Calculated properties

Compound & Symmetry & System & Functional & Cell volume per atom [Å³ per atom] & experiment \\
\hline
B2 RuV & Pm-3m & uniaxially strained by +3% along [111] & DFT-LDA & 12.9 & unstrained RuV (Pm-3m): volume 13.37 Å³/atom (diffraction) \\
CsCl-type CoSi & Pm-3m & - & r²SCAN & 10.5 & - \\
MgZr3Pt2AgAl2 & Amm2 & - & GGA-PBEsol & 18.1 & - \\
B₂MgO₆Si & R-3 & - & GGA-PBEsol & 8.2 & - \\